DFT results

Compound & Symmetry & System & measured & Theory & Cell volume per atom [Å³ per atom] \\
\hline
CsMg$_2$Hg$_2$As$_3$ & Pmmm, no. 47 & - & - & SevenNet-l3i5 (machine-learned potential) & 28.2 \\
TiSeS4 & P2/m & - & - & r²SCAN+D3(BJ) & 20.2 \\
Ti4Rh4AsP3 & P-43m & - & - & SOGGA & 15.5 \\
NbMo$_2$C$_2$ & R$\bar{3}$m, no. 166 & - & - & r²SCAN+rVV10 & 11.9 \\
ordered Sc$_{0.3}$In$_{0.1}$Ga$_{0.2}$Al$_{0.4}$N & C2, no. 5 & - & - & r2SCAN meta-GGA & 12.2 \\
C$_8$H$_8$BrNSe$_2$ & P2$_1$, no. 4 & 2 GPa & - & rVV10 & 11.3 \\
Pb2YNbO6 & C2/m & - & - & DFT (PBEsol) & 14.1 \\
CrBiTe2 & R-3m, rhombohedral & P = 4.5 GPa & - & DFT (PBEsol) & 25.6 \\
Cd$_3$PbS$_4$ & Pm$\bar{3}$m, no. 221 & - & - & r2SCAN meta-GGA & 21.9 \\
Co$_2$Cu$_3$Al$_3$ & Pmmm, no. 47 & - & - & DFT (PBEsol) & 11.9 \\
Ga$_2$Se$_2$Te & I4$_1$md, no. 109 & +1% biaxial strain parallel to (100) & unstrained Ga2Se2Te (I41md): volume = 28.26 Å³/atom (diffraction) & MS2 & 29.5 \\
Cu$_5$Zn$_4$Tl & P4/mmm, no. 123 & - & - & DFT (PBEsol) & 13.4 \\
Nb$_2$Mo$_2$AgCu$_3$ & P4mm, no. 99 & -0.8% biaxial strain parallel to (001) & - & r2SCAN meta-GGA & 15.1 \\
C$_{14}$H$_{20}$AgF$_{12}$N$_2$O$_2$ & P2/c, no. 13 & - & - & LDA+U & 8.6 \\
Sc$_5$Ge$_3$ & P6$_3$/mcm, no. 193 & +1.6% [1$\bar{1}$00] uniaxial strain & - & r2SCAN meta-GGA & 20.3 \\
NiCu$_6$ & C2/m, no. 12 & -1.5% [010] uniaxial strain & - & MEAM (force field) & 11.6 \\